Simulation summary

- Cs$_2$SiAs$_2$ [P4$_2$/mcm]: HSE06 hybrid DFT calculated smallest direct band-gap energy E$_g$,dir 1.97 eV, calculated energy gap including spin-orbit interaction 1.55 eV
- Ni3InN [Cmcm]: r2SCAN meta-GGA density ρ 8.38 g/cm3, decomposition energy ΔE$_d$ (compound minus competing phases) 153 meV atom⁻¹, cohesive energy E$_c$ 4.21 eV atom⁻¹, D(E$_F$) 0.42 per eV per atom
- LiSiSe2 [P-1]: HSE06 hybrid DFT calculated bandgap energy 2.72 eV
- ordered AlSb$_{0.5}$As$_{0.5}$ [R3m]: DD-RSH-CAM with spin-orbit coupling offset of the lowest direct gap above the band gap calculated with DD-RSH-CAM 0.00 eV
- Ni$_4$Si$_3$B [Pm]: r2SCAN meta-GGA ΔE$_f$ -0.32 eV atom⁻¹
- TiIrPt$_2$(111) surface [P4/mmm]: r2SCAN meta-GGA work function 5.32 eV
- Ba$_2$CdTe$_3$ [Pnma]: r2SCAN+rVV10 bulk modulus 33 GPa
- Na2AlF5 [Cmcm]: HSE06 hybrid DFT calculated smallest direct band-gap energy E$_g$,dir 8.75 eV
- Cu$_4$AgAu$_3$(101) surface [I4/mmm]: the study of adsorption in HSE06+D4 (starting from r2SCAN's structures) adsorption energy of oxygen from HSE06 with the D4 dispersion correction 1.61 eV
- SrPb$_2$NdAlTi$_3$O$_{12}$ [C2/c]: HSE06 hybrid DFT (remark: 4f levels left out) calculated bandgap energy 2.78 eV
- Sc$_3$Mn$_3$Al$_7$Si$_5$ [P6$_3$/mmc]: r2SCAN meta-GGA atomic volume 14.7 Å³/atom; vs observed: volume = 15.24 Å³/atom (299 K, diffraction)
- Ba$_2$Sc$_5$In$_3$O$_2$ [I4/mmm]: r2SCAN meta-GGA net spin moment 0.00 μB per atom
- NdCuO2 [R-3m]: r2SCAN meta-GGA energy separation between the highest and second-highest valence bands at the VBM k-point 0.00 eV
- orthorhombic lead hafnate [Pbam]: r2SCAN meta-GGA calculated smallest direct band-gap energy E$_g$,dir 3.25 eV; vs observed: band gap = 3.4 eV (perovskite, optical measurement)
- Ca$_3$Pd$_{15}$Ag$_2$ [Cmmm], point defect B$_{i}$: r2SCAN meta-GGA E$_b$ of one added B atom 1.96 eV, partial atomic volume of a single added B atom 7.8 Å3, difference in total cell magnetic moment (with minus without one interstitial B atom) 0.00 μ_B
- ScMgZrNb$_2$Al$_5$ [R-3m]: DFT (PBEsol) net spin moment 0.00 μB per atom
- NaAgMoO$_4$(001) surface [Imma]: r2SCAN meta-GGA ionization potential 6.05 eV
- ordered Rb$_{0.4}$Na$_{0.6}$LuO$_2$ [R-3m]: r2SCAN meta-GGA bulk modulus 96 GPa
- zinc-blende Ge$_{0.5}$Si$_{0.5}$ [F-43m]: r2SCAN+rVV10 ΔE$_f$ 0.01 eV atom⁻¹
- Sc$_{17}$TaMo$_2$TcO$_{36}$ [P1]: HSE06 hybrid DFT calculated bandgap energy 2.25 eV
- LaAlBr$_6$(101) surface [Pnna]: r2SCAN meta-GGA surface formation energy 0.08 J/m²
- Zr$_7$MoB$_{16}$ [P6/mmm]: r2SCAN meta-GGA atomic volume 10.1 Å³/atom
- Li3Sb(OH)6Cl2 [P63mc]: HSE06 hybrid DFT calculated smallest direct band-gap energy E$_g$,dir 4.86 eV
- ordered Hf$_{0.25}$Zr$_{0.75}$SnO$_3$ [P1]: r2SCAN meta-GGA bulk modulus 61 GPa
- thorium diselenide [Pnma]: r2SCAN+rVV10 net spin moment 0.00 μB per atom
- Zn3TeSe2 [Cc]: r2SCAN+rVV10 bulk modulus 62 GPa
- Mn3(PO4)2 [P21/c]: r2SCAN+U bulk modulus 88 GPa
- BaBeTe$_2$ [I-42d]: HSE06+D3 net spin moment 0.00 μB per atom
- Pd3Cu21Ag2Au10 [P4/mmm]: r2SCAN meta-GGA net spin moment 0.00 μB per atom
- Na2MoO4 [Pnma]: r2SCAN meta-GGA self-trapping energy E$_{ST}$ for electrons 0.97 eV, self-trapped electron level depth 2.14 eV, energy level below the CBM of an electron self-trapped on Mo 2.14 eV
- Ho$_2$Pt [Pnma]: DFT (PBEsol) ΔE$_f$ -0.95 eV atom⁻¹
- ordered Hf$_{0.5}$Zr$_{0.5}$I$_4$ [P2/c]: HSE06 hybrid DFT calculated bandgap energy 2.66 eV